Calculated properties

ScPt2Ge (Cmcm) by mBEEF (remark: doubtful: it includes the strain energy of another functional's geometry) -> formation energy -1.13 eV/atom
BaAl2TiO6 (P4/mmm) by PBEsol -> calculated E_gap 0.42 eV
Al4AsInP4 (I-4, tetragonal), same cell size and shape as GaAl4P4As by r²SCAN -> isotropic shear modulus μ (Hill approximation) 47.05 GPa, E_VRH 122.1 GPa, c11 152.7 GPa, c12 68.06 GPa, c13 80.04 GPa
Pb4Se3Te (R3m, rhombohedral) by PBEsol -> harmonic average of the effective mass of holes over crystal directions 0.476 m_0
MnFeCo2Ni (Fmm2) by PBEsol -> electronic DOS in a window of about ±0.2 eV centered on the Fermi energy 1.492 states/eV per atom, spin polarization near the Fermi level -14.81 %, max. atomic spin moment m_s 2.204 μ_B
La2Sn2Zr (Immm, orthorhombic) by r²SCAN+D3(BJ)-ATM -> calculated E_gap 0.00 eV
strontium hexafluorogermanate (R-3m, rhombohedral) by PBEsol -> c13 38.23 GPa, c33 145.6 GPa, c44 26.50 GPa, ν_H 0.342, isotropic aggregate V_P 4.518 km/s, aggregate shear-wave velocity V_S 2.215 km/s
Fe3GaN (Cmcm), +0.5% biaxial strain in the (001) plane by r²SCAN -> magnetic moment 1.36 μB per atom
C10H18Br2N4S2Sn (P-1, triclinic), at 6 GPa by r²SCAN+D3(BJ) -> calculated E_gap 3.64 eV
C2As2F12N2Te4 (P21/c), at 1 GPa by HSE06+D3(BJ) (remark: doubtful) -> electron effective mass m* 2.15 m_0
Au4Ni2TaV (C222, orthorhombic) by r²SCAN -> volume per atom 15.3 A^3/atom
MoPt2Se8V (P2, monoclinic) by PBEsol+DMFT -> max. long-lived d moment (PM state) 0.976 μ_B, max. d-shell μ_inst 2.039 μ_B, m*/m_band 1.920
Al4Ni2PtW (R3m, rhombohedral), ε_[11-20] = +2.25%, uniaxial by TASK -> calculated E_gap 0.00 eV
AuCaGa6 (P4/mmm, tetragonal), at 15 GPa by r²SCAN -> electronic DOS in a window of about ±0.2 eV centered on the Fermi energy 0.167 states/eV per atom
B20 manganese monosilicide, +1% equibiaxial strain in (110), other strain components zero by PBEsol+DMFT -> max. long-lived d moment (PM state) 0.719 μ_B, max. d-shell μ_inst 1.989 μ_B, m*/m_band 1.880
TlInB2O6 (R-3), -3% biaxial strain in the (11-20) plane, other dimensions held by r²SCAN -> calculated min. direct gap 3.194 eV
Mn4Ni5Pt (C2/m, monoclinic) by PBEsol+DMFT -> max. long-lived d moment (PM state) 3.557 μ_B, max. d-shell μ_inst 3.713 μ_B
CrSb2O6 (P42/mnm) by PBEsol -> formation energy -1.59 eV/atom
Cl2Mg2Te (P-3m1, trigonal) by rev-vdW-DF2 -> Debye temperature (elastic) 253.8 K
titanium disulfide (C2/m, monoclinic) by GFN1-xTB (tight binding) -> volume per atom 21.0 A^3/atom; vs measured: TiS2 (P-3m1): volume = 18.96 Å³/atom (diffraction)
C12H18Cd2Cl4N6S2 (P-1, triclinic) by MS2 (remark: doubtful: it includes the strain energy of another functional's geometry) -> formation energy -0.24 eV/atom
AuAlTi2O6 (P4/mmm), at 6 GPa by PBEsol (remark: doubtful: the average over energy may be far from the value at the Fermi level itself, and can even change the other way) -> electronic DOS in a window of about ±0.2 eV centered on the Fermi energy 0.216 states/eV per atom
AsIn8P3Sb2 (Pm, monoclinic) by PBEsol (remark: without LO-TO splitting) -> top zone-centre optical mode 246 cm-1
Cd2K2SrTe4 (C2/m, monoclinic), (010)-plane biaxial strain: -1.6% by r²SCAN -> calculated min. direct gap 1.654 eV
ZrSnSe2Te2 (P2/m) by LDA -> incompressibility 36 GPa
CuS2SeSi (C2/m, monoclinic) by r²SCAN+rVV10 -> volume per atom 20.6 A^3/atom
C9H3Cl2NO2S (C2/c, monoclinic), at 4.5 GPa by rVV10 -> calculated E_gap 2.47 eV
MoO6Pb2Zn (I4/m, tetragonal) by WC -> electron effective mass m* 1.23 m_0
Cu3Pt5 (Cmmm, orthorhombic) by MACE-MPA-0 (machine-learned potential) (remark: without LO-TO splitting) -> top zone-centre optical mode 191 cm-1
B20 cobalt monosilicide (P213, cubic), ε_[111] = -1%, uniaxial by r²SCAN -> a-axis lattice constant 4.377 angstrom, calculated density 6.896 g/cm³, mean nearest-neighbour (NN) spacing 2.291 angstrom, min. Si–1NN distance 2.275 angstrom, largest Si–ligand distance in the first coordination shell 2.723 angstrom, average Poisson strain 0.271 %; vs measured: unstrained CoSi (FeSi type (B20), P213): a = 4.447 Å (X-ray diffraction); unstrained CoSi (cubic, P213): density = 6.65 g/cm³
full-Heusler Co2GeMn, (001)-plane biaxial strain: +3% by PBEsol -> magnetic moment 1.25 μB per atom; vs measured: unstrained Co2GeMn (Fm-3m): saturation moment per atom = 1.245 μB (5 K, SQUID magnetometry)
InMn2Rh3 (P4/mmm), -0.8% uniaxial strain along [001] by MACE-MPA-0 (machine-learned potential) -> volume per atom 15.0 A^3/atom